Calculated properties

* trigonal ordered Ti0.5Hf0.5Mn2 (No. 164): PBEsol lowest optical-branch frequency at the BZ center (negative for an imaginary mode) 98.52 cm-1
* Na2PbSiSe4 (I-42m): rVV10 (remark: doubtful) mh* (harmonic average over directions) 1.228 mₑ
* hexagonal CoNi2InSb (No. 187): MACE-MPA-0 (machine-learned potential) elastic modulus C44 58.60 GPa, ν_VRH 0.315, vL (polycrystal) 4.784 km/s, S-wave velocity of the polycrystalline material 2.489 km/s, elastic Debye temperature θD 331.7 K
* rhombohedral SnSc6Te10 (No. 166), +3% equibiaxial strain in (0001), other strain components zero: PET-OMAD-S+D3(BJ) (machine-learned potential) E(ε) − E(0) 14.43 meV per atom, avg. in-plane stress (+ = tension) 2.657 GPa
* orthorhombic MgTi2O4 (No. 63), biaxially strained by -3% in the (001) plane: PET-OMAD-S (machine-learned potential) E(ε) − E(0) 21.47 meV per atom, avg. in-plane stress (+ = tension) -12.41 GPa
* BaCaAg2As2 (P-3m1), +1.5% uniaxial strain along [11-20], other dimensions held: GW (G₀W₀@HSE06) calculated E_gap 0.40 eV
* orthorhombic In2GaP2As (No. 71), at p = 15 GPa: r2SCAN atomic volume 17.6 Å³ per atom
* Ti2Nb2MoNi (P4mm), +1.5% biaxial strain in the (110) plane: r2SCAN atomic volume 16.0 Å³ per atom
* kesterite MgCu2SnSe4: PBEsol E_f -0.49 eV per atom
* rhombohedral TiV3Te8 (No. 166), 120° spin structure: LDA total magnetic moment per atom 0.00 μB per atom
* MnCu14Ge (P4/mmm): HSE06 DOS near EF (about ±0.4 eV) 0.240 states/eV per atom, spin polarization ratio near the Fermi energy 2.63 %, largest local magnetic moment (spin contribution) 4.400 μB
* cubic MnCo7 (No. 225), at p = 6 GPa: PBEsol calculated E_gap 0.00 eV
* tetragonal BaNi3Si (No. 129): r2SCAN incompressibility 92 GPa
* rhombohedral PbCd3S2Se2 (No. 160): LAK (remark: doubtful: it includes the strain energy of another functional's geometry) E_f -0.77 eV per atom
* monoclinic Cr3W6Mo2 (No. 12): PET-OMat-S (machine-learned potential) incompressibility 261 GPa
* InTe (Pm-3m), at 6 GPa: LDA atomic volume 24.3 Å³ per atom [measured: InTe (Fm-3m) at ambient pressure: volume 29.22 Å³/atom (diffraction)]